Calculated properties

ordered GaP₀.₅As₀.₅ (space group Pm, No. 6), Sn atom occupying a P lattice site (site 1 of 4), 1 in every 8 substituted by r2SCANh -> theoretical widest gap near the Fermi level 0.600 eV, theoretical gap between filled and empty levels 0.000 eV; vs experiment: undoped GaP0.5As0.5 (alloy, F-43m): band gap = 2.0 eV (300 K)
Ca2Cu3AlGe4 (space group P-4m2), neutral O interstitial, 30-atom cell by mBEEF -> density of states within about 0.4 eV of the Fermi level 0.285 states/eV per atom